Calculated properties

We ran rSCAN on Pb3GeO5 (space group #215) and found that its volume is 17.0 Å³/atom. Measurements on Pb3GeO5 (P21) find a volume of 16.69 Å³/atom (diffraction).